Task: estimate the HSE06 result for CaCu₃O₄ (space group Cmmm, no. 65) (remark: doubtful).
Answer: largest spin moment on one atom 0.651 μB

Q: What does r²SCAN give for Sb₆TeO₁₂ (space group R3̄, no. 148)?
A: The density is 5.484 g/cm³, the mean distance to the nearest neighbour is 1.968 Å, the lattice constant a is 10.99 Å, the lattice constant c is 9.112 Å and the mean distance from the Sb site to its 7 nearest neighbours is 2.650 Å.

Q: What does PET-OMat-S+D3(BJ) (machine-learned potential) give for tungsten thiotetrabromide (space group P1̄, no. 2)?
A: The volume is 29 Å³/atom.
In the lab, WSBr4 (P21/c) shows a volume of 29.21 Å³/atom (diffraction).

Task: estimate the PET-OMAD-S (machine-learned potential) result for MoIr3 (space group P63/mmc) (-1.5% uniaxial strain along [1-100]).
Answer: energy relative to the unstrained cell 5.163 meV/atom and uniaxial stress, positive in tension -7.732 GPa

Task: estimate the r²SCAN result for Cu₉NTe₃ (space group Pm3̄m, no. 221).
Answer: density of states within about 0.4 eV of the Fermi level 0.232 states/eV per atom, shear modulus (Hill average) 12.07 GPa, Young's modulus (Hill average) 34.65 GPa, elastic constant C11 97.28 GPa, elastic constant C12 84.99 GPa and elastic constant C44 18.93 GPa

Task: estimate the HSE06 result for LuVPO (space group Pmma, no. 51) (-1% biaxial strain in the (100) plane).
Answer: longest distance from Lu to its first shell of neighbours 2.086 Å and strain normal to the (100) plane 0.565 %

Q: What does PBEsol give for Pd₆PTe₂ (space group I4mm, no. 107)?
A: The density of states within about 0.2 eV of the Fermi level is 0.649 states/eV per atom.

Task: estimate the optPBE-vdW result for BaMgNi₅P₂ (space group P4/mmm, no. 123).
Answer: density of states within about 0.2 eV of the Fermi level 0.638 states/eV per atom